Within PBEsol, La3Al (space group Pm-3m) (remark: doubtful) is found to have an electron-phonon coupling constant λ of 1.782 and an electron mean free path (EMFP) at 300 K of 1.349 nm. In experiments on it, the electron–phonon coupling constant is 0.88 (single crystal, by McMillan's formula, McMillan equation).
In5N2PSb2 (space group Cm) was studied in rev-vdW-DF2, where its DOS within ~0.4 eV of E_F equals 0.193 states/eV per atom.
Within DSH, GaAl2As3 (space group C222) (using the GaAl2P3 cell parameters) is found to have a calculated lowest direct band-gap energy E_dir of 2.001 eV.
Within r²SCAN, Y3Ni2Au (space group P4/mmm) is found to have a V/N of 20.5 Å3/atom.
Na2Li2SSe (space group P4mm) was studied in PET-OMat-S (machine-learned potential), where its V/N equals 19.0 Å3/atom.
NiAs-type AuSn (+1% [0001] uniaxial strain) was studied in rev-vdW-DF2, where its V/N equals 24.2 Å3/atom. In the lab, unstrained AuSn (P63/mmc) shows a volume of 22.35 Å³/atom (diffraction).
Cd3Al3Sb2AsSe3 (space group Cm) was studied in rSCAN (remark: doubtful: it includes the strain energy of another functional's geometry), where its formation energy per atom equals -0.59 eV/atom.
Within r²SCAN, HfPtNiGa (space group P-6m2) is found to have a DOS within ~0.2 eV of E_F of 0.467 states/eV per atom.
Within BEEF-vdW, Hf2PbSiO8 (space group Cmm2) (remark: without LO-TO splitting) is found to have a highest phonon wavenumber at q = 0 (without LO–TO splitting) of 766 cm-1.
Within N12, gold (biaxially strained by +3% in the (111) plane) is found to have a DOS within ~0.2 eV of E_F of 0.281 states/eV per atom, an average band velocity magnitude at E_F of 13.72 10⁵ m/s, a direction-averaged ω_p of 8.885 eV, a Drude plasma frequency for light polarized in the basal plane of 8.822 eV, an intraband plasma frequency ω_p (E ∥ c) of 9.011 eV and a direction-averaged ρλ of 8.643 10⁻¹⁶ Ω m². In the lab, unstrained Au (Fm-3m) shows a plasma energy of 8.6 eV (Drude model), a plasma energy of 9.03 eV (by Drude fit to optical constants) and a plasma energy of 9 eV (approximate, Drude plasma energy).
Within PBEsol, WHfMoO6 (space group P1) (remark: not the ground state) is found to have a lowest q = 0 optical phonon frequency ν_opt (minus sign if imaginary) of 72.30 cm-1.
Within HSE06, MnHgCl2 (space group C2/m) (+0.8% biaxial strain in the (010) plane) (remark: doubtful: it relaxed to a cell whose proportions differ from the given one's by over 8%) is found to have a V/N of 31.9 Å3/atom.
Mg2Al2Te4Se (space group P-3m1) (+0.5% [1-100] uniaxial strain) was studied in r²SCAN+D3(BJ), where its lowest q = 0 optical phonon frequency ν_opt (minus sign if imaginary) equals 28.54 cm-1.
Hf2NiAu (space group P4mm) was studied in LDA (remark: doubtful: it includes the strain energy of another functional's geometry), where its formation energy per atom equals -0.43 eV/atom.
Within r²SCAN+rVV10, LuSBr (space group Pmmn) is found to have a V/N of 27.6 Å3/atom.
Within r²SCAN, Pt2CdB (space group P-3m1) (remark: doubtful: it relaxed to a cell whose proportions differ from the given one's by over 8%) is found to have a formation energy per atom of -0.20 eV/atom.
MgZn3Se3Te (space group P3m1) was studied in AM05 (remark: without LO-TO splitting), where its highest phonon wavenumber at q = 0 (without LO–TO splitting) equals 305 cm-1.
Zn3CdSTe3 (space group Cm) was studied in r²SCAN, where its harmonic average of the effective mass of holes over crystal directions equals 0.263 m_0, its highest Gamma-point phonon wavenumber of the calculated cell equals 280.7 cm-1 and its ΔE_mix vs. I-42m Zn4STe3 and I-42m Cd4STe3 equals 6.653 meV per atom.
Within r²SCAN, MgTiPd2 (space group Fm-3m) is found to have a theoretical density of 7.566 g/cc, a ⟨d_NN⟩ of 2.729 angstrom, a cell parameter a of 6.301 angstrom and an average distance from the Ti site to its 8 nearest neighbors of 2.729 angstrom.
Within PBEsol, TiPd2Sb (space group P4/mmm) is found to have a lowest q = 0 optical phonon frequency ν_opt (minus sign if imaginary) of 47.65 cm-1, a phonon contribution to the basal-plane electrical resistivity at 300 K of 33.97 μΩ cm, a phonon resistivity ρ_ph parallel to c at T = 300 K of 19.74 μΩ cm, an electron-phonon coupling constant λ of 0.300 and an electron mean free path (EMFP) at 300 K of 6.396 nm.
Zr4PtZn (space group Cmmm) was studied in r²SCAN, where its calculated band gap equals 0.00 eV.
Within BEEF-vdW, Sc3S4 (space group C2/m) is found to have a DOS within ~0.4 eV of E_F of 0.329 states/eV per atom.
Within PBEsol, La2YO3 (space group C2/m) is found to have a DOS within ~0.4 eV of E_F of 0.414 states/eV per atom.
Within PBEsol, K2NiBr5 (space group I4mm) is found to have a bulk modulus K of 15 GPa.
Within HSE06, TiCo2Ga (space group Fm-3m) (+4.5% biaxial strain in the (001) plane) (remark: doubtful) is found to have a calculated band gap of 0.00 eV.
SnSTe (space group P2_1/c) was studied in rVV10, where its V/N equals 32.9 Å3/atom.
VRuTaO6 (space group P4_2nm) was studied in MS0 (remark: doubtful: it includes the strain energy of another functional's geometry), where its formation energy per atom equals -2.27 eV/atom.
Within PET-OMat-S (machine-learned potential), MoCo (space group P4/mmm) (-1% biaxial strain in the (001) plane) (remark: without LO-TO splitting) is found to have a highest phonon wavenumber at q = 0 (without LO–TO splitting) of 236 cm-1.
Within PBEsol, PtPdAgSi (space group P4mm) is found to have a bulk modulus K of 172 GPa.
B19 MoRh (space group Pmma) was studied in HSE06, where its formation energy per atom equals -0.23 eV/atom.
Within r²SCAN+D3(BJ), ZrSn2S4Se2 (space group Cm) (biaxially strained by +1.5% in the (010) plane) (remark: without LO-TO splitting) is found to have a highest phonon wavenumber at q = 0 (without LO–TO splitting) of 324 cm-1.
Within r²SCAN, MgZnGa (space group I4mm) is found to have a V/N of 17.7 Å3/atom.